Simulation summary

When Cu substituting for Na in Cs2NaAlCl6 in Fm-3m (1 in 4) is calculated with PBEsol, the lattice constant a is 10.22 Å, the mean distance from the doped site to its 6 nearest neighbours is 2.908 Å and the change in volume per atom is 0.601 %.
When KYF4 (potassium yttrium tetrafluoride) in R-3m is calculated with PBE0, the calculated smallest direct gap is 9.978 eV.
We ran PBEsol on the (110) facet of zincblende gallium nitride (11.1 Å thick film) and found that its surface energy is 1.95 J/m².
When CrTiZrN3 in Imm2 is calculated with PBEsol, the density of states within about 0.4 eV of the Fermi level is 0.386 states/eV per atom, the spin polarisation near the Fermi level is -6.74 % and the largest spin moment on one atom is 2.079 μB.
We ran PBEsol on a Se_Te center in ordered Cd0.5Hg0.5S0.5Te0.5 in R3m (1 out of 7) and found that its lattice constant a is 4.345 Å, its lattice constant c is 21.36 Å, its mean distance from the doped site to its 4 nearest neighbours is 2.633 Å and its change in volume per atom is -1.410 %.
When low cristobalite (silica) is calculated with r2SCAN, the volume is 14.4 Å³ per atom. Experimentally, it has a volume of 14.11 Å³/atom (10 K, diffraction).
We ran HSE06@PBE on K4Na4SiGe3As8 in C2 and found that its calculated band gap is 1.39 eV.
When Bi substituting for Ge in Ge3Hf3N8 in P-6 (1 in 6) is calculated with PBE, the lattice constant a is 8.606 Å, the lattice constant c is 3.369 Å, the mean distance from the doped site to its 4 nearest neighbours is 2.202 Å and the change in volume per atom is 4.127 %.
We ran SevenNet-l3i5 (machine-learned potential) on a V_N^0 center (next to 6 Hf) in ordered Hf0.8Ti0.2N in I4/mmm (50-site supercell, all Δμ = 0 relative to the elemental phases) and found that its formation energy is 3.07 eV.
When a Ta_Nb^0 center (site 2 of 2) in ordered Ta0.25Nb0.75N in C2 (simulation box of 32 atoms) is calculated with PBEsol, the mean outward shift of the defect site's first shell of neighbours is -0.011 Å and the largest shift of a host atom is 0.013 Å.
We ran PET-OMAD-S+D3(BJ) (machine-learned potential) on Sb2STe2 in R3m and found that its elastic constant C44 is 38.02 GPa.
When the (110) facet of zincblende Si0.5Ge0.5 in F-43m (hydrogen-terminated film, 9.8 Å thick) is calculated with PBE0@PBE, the calculated band gap is 2.31 eV. In the lab, Si0.5Ge0.5 (alloy, amorphous) shows an optical gap of 1.43 eV (film, hydrogenated a-Si,Ge:H, about 50 at.% Ge, magnetron sputtered, Tauc plot).
When a V_Zr^0 center (next to 5 C and 1 N) in Zr2CN in P4/mmm (simulation box of 48 atoms) is calculated with PBE, the mean outward shift of the defect site's first shell of neighbours is 0.086 Å and the largest shift of a host atom is 0.160 Å.
We ran PBEsol on Mg3ScAg4 in Im-3m (remark: doubtful: it includes the strain energy of another functional's geometry) and found that its energy of mixing from ScAg and MgAg in the Pm-3m structure is 48.86 meV/atom.
We ran PBEsol on a Ti_Zr center (next to 12 Al, 1 Ca and 3 Zr) in ordered Sr0.5Ca0.5ZrAl4 in R3m (1 out of 8) and found that its density of states within about 0.4 eV of the Fermi level is 0.488 states/eV per atom.
We ran MACE-MPA-0 (machine-learned potential) on K2TlBi3S6 in C2/m and found that its volume is 28.0 Å³ per atom.
We ran PBE on the (111) surface of NaTl-type LiZn in Fd-3m (10.7 Å film) and found that its density of states within about 0.2 eV of the Fermi level is 0.372 states/eV per atom.
We ran RPBE on the (001) facet of C54 titanium disilicide (4.3 Å thick film) and found that its work function is 3.80 eV. In the lab, TiSi2 (Fddd) shows a work function of 3.95 eV.
We ran MACE-MPA-0+D3(BJ) (machine-learned potential) on InGa7Sb8 in P-4m2 (far pair) and found that its interaction energy of the pair (negative for attraction) is 0.006 eV.
We ran PBEsol+D3(BJ) on Li2AgSn in Fm-3m and found that its density of states within about 0.4 eV of the Fermi level is 0.297 states/eV per atom.
We ran PBE on the (100) facet of Co3PdGe4 in C2/m (11.6 Å thick film) and found that its work function is 4.57 eV.
When the (0001) surface of β-Si3N4 in P63/m (7.3 Å film) is calculated with LDA, the surface energy is 3.27 J/m². Experiment gives Si3N4 (phase not stated) a mean surface energy of 1.8 J/m² (clean powder).
When the (10-10) facet of wurtzite magnesium oxide (8.6 Å thick film) is calculated with PBE, the ionization potential is 5.25 eV. As measured, MgO (Fm-3m) has an ionisation energy of 6.7 eV (MIES).
When a V_La^0 center in anti-ThCr2Si2-type La2BiO2 (simulation box of 25 atoms) is calculated with PBE+D3(BJ) (remark: doubtful), the density of states within about 0.4 eV of the Fermi level is 0.288 states/eV per atom.